At the DFT (r2SCAN) level, ordered Ta₀.₃₇₅Nb₀.₆₂₅ (space group No. 123) shows a volume of 18.0 Å³ per atom.
At the BEEF-vdW level, Cs3KS2 (space group P-4m2) shows a volume of 45.0 Å³ per atom.
At the DFT (r2SCAN) level, AsP₃ (space group No. 146) shows a volume of 20.7 Å³ per atom.
At the DFT (r2SCAN) level, Sc₂Co₂Zn (space group No. 71) shows a volume of 15.4 Å³ per atom.
At the MACE-MPA-0 (machine-learned potential) level, scheelite-type calcium wolframate shows a volume of 13.7 Å³ per atom. Experiment gives CaWO4 (I41/a) a volume of 13.03 Å³/atom (diffraction).
According to DFT (PBEsol), Co₂Hf₃Ge₄ (space group No. 12) has a volume of 15.7 Å³ per atom.
According to DFT (r2SCAN), CaRhGa₃ (space group No. 107) has a volume of 19.0 Å³ per atom.
According to hybrid DFT (HSE06), Mg₂ZnO₃ (space group No. 10) has a volume of 9.5 Å³ per atom.
At the PET-OMat-S (machine-learned potential) level, Sn₂HgS₃ (space group No. 139) shows a volume of 23.8 Å³ per atom.
At the PET-OMAD-S (machine-learned potential) level, AuSnBi (space group No. 216) shows a volume of 26.8 Å³ per atom.
According to MACE-MPA-0 (machine-learned potential), La2Fe4AsPN2 (space group Amm2) has a volume of 14.0 Å³ per atom.
At the PET-OMat-S (machine-learned potential) level, Nb₂MoSi (space group No. 131) shows a volume of 16.1 Å³ per atom.